cubic KFeO3 [Pm-3m]; PBEsol; bulk modulus B0: 132 GPa
Sr4Te3S [Pm-3m], +2% uniaxial strain along [001], other dimensions held; PBEsol; calculated minimum direct energy gap: 1.712 eV
KNbO3 [Pm-3m]; r2SCAN; atomic volume: 13 Å³/atom; vs observed: KNbO3 (P4mm): volume 12.98 Å³/atom (diffraction)
trigonal Cd3Hg2ZnS6 [P3m1]; HSE06; ΔEf: -0.6 eV/atom